compound & space group & system & functional & remark & result & expt. \\
\hline
Tl2PbTe2 & R-3m & - & r²SCAN+rVV10 & - & volumetric mass density 8.04 g/cm^3; cohesive energy 2.90 eV atom⁻¹; N(E$_{F}$) 0.039 per eV per atom & - \\
GdMg$_{2}$Ag & Fm$\bar{3}$m & - & DFT-r2SCAN & - & volumetric mass density 5.92 g/cm^3; E$_{compound}$ − E$_{competing}$ phases 131 meV per atom; cohesive energy 2.64 eV atom⁻¹; N(E$_{F}$) 0.39 per eV per atom & - \\
RaCuO2 & Cmcm & - & DFT-r2SCAN & - & maximum local magnetic moment 0.57 μB; volume magnetization μ$_{0M}$ 0.00 T; energy advantage of parallel spin alignment over the best alternative arrangement -5 meV per magnetic atom & - \\
CoMn$_{2}$Fe$_{3}$O$_{8}$ & R$\bar{3}$m & transition: Curie & r²SCAN fit to orders, Monte Carlo & - & Curie temperature from energy mapping 687 K & - \\
Sr2La2Cu3O10 & I4/mmm & - & DFT-r2SCAN & - & computed energy gap 0.00 eV & - \\
YHf3N4 & P-3m1 & - & DFT-r2SCAN & - & formation enthalpy -1.90 eV atom⁻¹ & - \\
Eu$_{2}$PO$_{3}$N & Cmc2$_{1}$ & - & r²SCAN+rVV10 & - & net magnetization 2.00 μB per atom & - \\
Ni$_{7}$Sn$_{8}$ & P2/m & - & DFT-r2SCAN & - & net magnetization 0.00 μB per atom & - \\
Sc$_{3}$Pd$_{3}$SbAs$_{2}$ & P$\bar{6}$2m & - & DFT-r2SCAN & - & bulk modulus B$_{0}$ 123 GPa & - \\
LaMgAg$_{2}$ & R$\bar{3}$m & - & DFT-r2SCAN & - & volumetric mass density 6.55 g/cm^3; cohesive energy 3.12 eV atom⁻¹; N(E$_{F}$) 0.801 per eV per atom & - \\
Li2ZrV2O5 & P-1 & - & DFT-r2SCAN & - & net magnetization 0.00 μB per atom & - \\
TlInP$_{2}$Se$_{6}$ & P$\bar{1}$ & - & DFT-HSE06 & - & computed minimum direct band gap 2.35 eV & - \\
K$_{3}$NdIr$_{2}$O$_{9}$ & P$\bar{3}$m1 & - & DFT-r2SCAN & 4f levels left out & computed energy gap 0.55 eV & - \\
KBeGaAs2 & I-4m2 & - & r²SCAN+rVV10, from the elastic constants & - & longitudinal elastic wave velocity of the polycrystalline aggregate 4.06 km/s; shear-wave speed in the polycrystal 2.25 km/s; elastic Debye temperature 255 K & - \\
ordered K$_{0.5}$Na$_{0.5}$VO$_{3}$ & C2/c & - & r²SCAN+U & - & V/N 14.9 Å^3/atom & volume = 15.07 Å³/atom (296 K, diffraction) \\
RbFeCuAs$_{2}$ & I$\bar{4}$m2 & - & DFT-r2SCAN & - & net magnetization 0.00 μB per atom & - \\
CsNiF$_{4}$ & P$\bar{6}$2m & - & r²SCAN+U & - & net magnetization 0.00 μB per atom & - \\
CaB$_{2}$O$_{4}$ & I$\bar{4}$ & - & DFT-r2SCAN & - & formation enthalpy -2.83 eV atom⁻¹ & CaB2O4 (Pbcn): formation enthalpy = -2030.9 kJ/mol (single crystal, 298 K) \\
cubic Laves phase TaCo$_{2}$ & - & - & DFT-r2SCAN & - & net magnetization 1.04 μB per atom & - \\
ZrNi$_{4}$Sb & F$\bar{4}$3m & - & DFT-r2SCAN & - & bulk modulus B$_{0}$ 178 GPa & - \\
Tl$_{4}$YAgTe$_{4}$ & P2$_{1}$/m & - & r²SCAN+rVV10 & - & V/N 33.2 Å^3/atom & - \\
Li$_{2}$ZnGeSe$_{4}$ & I$\bar{4}$ & start: HSE06 & GW (G0W0 from HSE06) & - & computed energy gap 3.67 eV & Li2ZnGeSe4 (monoclinic, Pc): band gap = 1.86 eV \\
SrZrSe3 & Pnma & - & r²SCAN+D3 & - & V/N 25.7 Å^3/atom & - \\
Ni3MnO4 & I4/mmm & - & r²SCAN+U & - & net magnetization 0.00 μB per atom & - \\
LiScPb & F$\bar{4}$3m & - & r²SCANh & - & computed minimum direct band gap 1.59 eV; volumetric mass density 5.62 g/cm^3 & - \\
Na$_{2}$SnSe$_{2}$ & P$\bar{3}$m1 & - & r²SCAN+rVV10 & - & volumetric mass density 4.09 g/cm^3; E$_{compound}$ − E$_{competing}$ phases 115 meV per atom; cohesive energy 3.09 eV atom⁻¹ & - \\
BaCe$_{2}$O$_{4}$ & Fd$\bar{3}$m & - & DFT-r2SCAN & - & net magnetization 0.29 μB per atom & - \\
ScNbS2 & R-3m & no spin & DFT-r2SCAN & - & computed energy gap 0.00 eV & - \\
NbMo$_{6}$S$_{8}$ & R$\bar{3}$ & - & DFT-r2SCAN & - & formation enthalpy -0.78 eV atom⁻¹ & - \\
ordered Cs$_{0.5}$Li$_{0.5}$LuSe$_{2}$ & R$\bar{3}$m & - & r²SCAN+rVV10 & - & net magnetization 0.00 μB per atom & - \\
cubic CaAuBi & - & - & DFT-r2SCAN & - & volumetric mass density 8.99 g/cm^3; cohesive energy 3.41 eV atom⁻¹; N(E$_{F}$) 0.09 per eV per atom & - \\
Sr$_{2}$YTaO$_{6}$ & R$\bar{3}$ & - & DFT-r2SCAN & - & computed energy gap 4.40 eV & Sr2YTaO6 (P21/c): band gap = 4.7 eV (powder, diffuse reflectance) \\